{"compound": "AlY3La4O12", "space_group": "P-1", "system": "-2.4% isotropic strain within the (100) plane", "method": "r²SCAN", "average volume per atom [A^3/atom]": 14}
{"compound": "SnIn2Zn6Sc6", "space_group": "C2/m", "method": "r²SCAN", "average volume per atom [A^3/atom]": 19}
{"compound": "CrLaSi", "space_group": "P4/nmm", "method": "GGA-PBEsol", "average volume per atom [A^3/atom]": 21}
{"compound": "3C-Ag", "system": "+1.5% isotropic strain within the (110) plane", "method": "EAM (force field)", "average volume per atom [A^3/atom]": 17, "measured": "unstrained Ag (Fm-3m): volume 17.05 Å³/atom (293 K, diffraction)"}
{"compound": "LiLaF4", "space_group": "P4/mmm", "method": "GGA-PBEsol", "average volume per atom [A^3/atom]": 14}
{"compound": "Sn2Hg2Ag4SeS3Te4", "space_group": "Cm", "method": "PET-OMAD-S (machine-learned potential)", "average volume per atom [A^3/atom]": 29}
{"compound": "Cr4NbTa11", "space_group": "Pm-3m", "system": "ε_[111] = +2%, uniaxial", "method": "GGA-PBEsol", "average volume per atom [A^3/atom]": 16}
{"compound": "CuRhCa3", "space_group": "P2_1/m", "method": "r²SCAN", "average volume per atom [A^3/atom]": 25}
{"compound": "Cu8Co3", "space_group": "C2/m", "method": "GGA-PBEsol", "average volume per atom [A^3/atom]": 11}
{"compound": "CIF3", "space_group": "Cmc2_1", "method": "rev-vdW-DF2", "average volume per atom [A^3/atom]": 20}
{"compound": "MoTi3", "space_group": "Imma", "method": "PET-MAD-S 1.6 (machine-learned potential)", "remark": "doubtful: it relaxed to a cell whose proportions differ from the given one's by over 8%", "average volume per atom [A^3/atom]": 17}
{"compound": "Ni3Ir8", "space_group": "C2/m", "system": "ε_[001] = +0.75%, uniaxial", "method": "r²SCAN", "average volume per atom [A^3/atom]": 13}
{"compound": "BeAs2", "space_group": "C2/c", "system": "+0.8% isotropic strain within the (001) plane", "method": "r²SCAN", "average volume per atom [A^3/atom]": 19}
{"compound": "PdCo2Fe5", "space_group": "I-4m2", "system": "+0.5% isotropic strain within the (001) plane", "method": "EAM (force field)", "average volume per atom [A^3/atom]": 12}
{"compound": "Pt2CuAl", "space_group": "P2/m", "system": "-1% uniaxial strain along [001]", "method": "EAM (force field)", "remark": "doubtful: it relaxed to a cell whose proportions differ from the given one's by over 8%", "average volume per atom [A^3/atom]": 14}
{"compound": "RhPbRbF6", "space_group": "F-43m", "system": "at a pressure of 4 GPa", "method": "HSE", "average volume per atom [A^3/atom]": 14}